1. Sr3PBr3 in Pm-3m: PBEsol+D3(BJ)-ATM (remark: without LO-TO splitting) highest Γ-point phonon frequency 204 cm⁻¹
2. ordered Mn2FeGe0.5Si0.5 in P-4m2, at 8 gigapascals: PET-OMat-S (machine-learned potential) (remark: without LO-TO splitting) highest Γ-point phonon frequency 377 cm⁻¹
3. B1 ScN, under biaxial strain of -1.5% in the (110) plane: r2SCAN meta-GGA (remark: without LO-TO splitting) highest Γ-point phonon frequency 348 cm⁻¹; vs measured: ScN (Fm-3m): highest zone-centre phonon = 340.7 cm⁻¹ (film, spectroscopic ellipsometry)
4. rhombohedral GdOF: r2SCAN meta-GGA (remark: without LO-TO splitting) highest Γ-point phonon frequency 474 cm⁻¹
5. CuCoP in P4/nmm: PET-OMat-S (machine-learned potential) (remark: without LO-TO splitting) highest Γ-point phonon frequency 417 cm⁻¹
6. BaSrAgBi in F-43m, at 6 gigapascals: PBEsol+D3 (remark: without LO-TO splitting) highest Γ-point phonon frequency 124 cm⁻¹
7. KLaSSe in R3m: DFT (PBEsol) (remark: without LO-TO splitting) highest Γ-point phonon frequency 217 cm⁻¹
8. ordered K0.5Rb1.5PtH2 in P-4m2: r2SCAN+D3(BJ)-ATM (remark: without LO-TO splitting) highest Γ-point phonon frequency 2015 cm⁻¹
9. Y3Ru2Cd in P4/mmm: DFT (PBEsol) (remark: without LO-TO splitting) highest Γ-point phonon frequency 211 cm⁻¹
10. Cu2In in Fd-3m: HISS (remark: without LO-TO splitting) highest Γ-point phonon frequency 286 cm⁻¹
11. In4Al2PSb5 in P3m1, under biaxial strain of -3% in the (0001) plane: DFT (PBEsol) (remark: without LO-TO splitting) highest Γ-point phonon frequency 327 cm⁻¹
12. CoAsO4 in C2/m, at 2 gigapascals: HSE06+D3(BJ) (remark: without LO-TO splitting) highest Γ-point phonon frequency 739 cm⁻¹
13. LaNiAgGa in R3m, lattice fixed to that of LaNiCuGa: r2SCAN meta-GGA (remark: without LO-TO splitting) highest Γ-point phonon frequency 235 cm⁻¹
14. ordered In0.2Ga0.4Al0.4Sb in R3m: r2SCAN meta-GGA (remark: without LO-TO splitting) highest Γ-point phonon frequency 326 cm⁻¹
15. ScHfAu4 in P4/mmm: PET-MAD-S 1.6 (machine-learned potential) (remark: without LO-TO splitting) highest Γ-point phonon frequency 217 cm⁻¹
16. gamma-MoC in P-6m2: DFT (PBEsol) (remark: without LO-TO splitting) highest Γ-point phonon frequency 613 cm⁻¹
17. MnCo2Pt in P4/mmm: HISS (remark: without LO-TO splitting) highest Γ-point phonon frequency 265 cm⁻¹
18. CuZnGa in P-62m: PET-OMat-S (machine-learned potential) (remark: without LO-TO splitting) highest Γ-point phonon frequency 199 cm⁻¹
19. ZrPd2Au in I4/mmm: DFT-LDA (remark: without LO-TO splitting) highest Γ-point phonon frequency 188 cm⁻¹
20. ordered In0.5Al1.5NAs in P3m1, shear strain of +2.4% between the [1-100] and [11-20] directions: r2SCAN meta-GGA (remark: without LO-TO splitting) highest Γ-point phonon frequency 689 cm⁻¹
21. AgBSe2 in Cc, at 4 gigapascals: HSE06 hybrid DFT (remark: without LO-TO splitting) highest Γ-point phonon frequency 845 cm⁻¹
22. Nb2BC in Amm2, lattice fixed to that of V2BC: r2SCAN meta-GGA (remark: without LO-TO splitting) highest Γ-point phonon frequency 814 cm⁻¹
23. BaSrBiI in R3m: optB88-vdW (remark: without LO-TO splitting) highest Γ-point phonon frequency 121 cm⁻¹
24. Nb5Pd in Cmmm, under biaxial strain of -2% in the (010) plane: DFT (PBEsol) (remark: without LO-TO splitting) highest Γ-point phonon frequency 259 cm⁻¹
25. Si2CGe in Fmm2, -2.4% uniaxial strain along [001]: DFT-LDA (remark: without LO-TO splitting) highest Γ-point phonon frequency 713 cm⁻¹
26. LiNi2P2 in I4/mmm, under biaxial strain of +3% in the (001) plane: PET-OMat-S (machine-learned potential) (remark: without LO-TO splitting) highest Γ-point phonon frequency 467 cm⁻¹
27. In2AlP2Sb in P3m1: HSE06 hybrid DFT (remark: without LO-TO splitting) highest Γ-point phonon frequency 359 cm⁻¹
28. WTe2 in R3m: rVV10 (remark: without LO-TO splitting) highest Γ-point phonon frequency 228 cm⁻¹
29. NaHSe in P21/m: CAM-B3LYP (remark: without LO-TO splitting) highest Γ-point phonon frequency 2422 cm⁻¹
30. W2AlGaS8 in Cm, +6.75% shear strain between [010] and [100]: r2SCAN meta-GGA (remark: without LO-TO splitting) highest Γ-point phonon frequency 461 cm⁻¹
31. NbWSi2C4 in P3m1: DFT (PBEsol) (remark: without LO-TO splitting) highest Γ-point phonon frequency 807 cm⁻¹
32. In7P2As2Sb3 in I-4m2: r2SCAN meta-GGA (remark: without LO-TO splitting) highest Γ-point phonon frequency 293 cm⁻¹